When FeK4Te3O12 in #160 is calculated with r2SCAN meta-GGA, the mean atomic volume is 13.3 Å³/atom.

We ran GGA-PBE on Sn2Nb2Ta3Ti in #25 and found that its mean atomic volume is 18.7 Å³/atom.

We ran r2SCAN meta-GGA on AlMnPt2 in #123 and found that its mean atomic volume is 14.5 Å³/atom.

Measurements on NiF2 (P42/mnm) find a volume of 11.12 Å³/atom (diffraction). We ran r²SCAN+U on PdF2-type NiF2 and found that its mean atomic volume is 10.2 Å³/atom.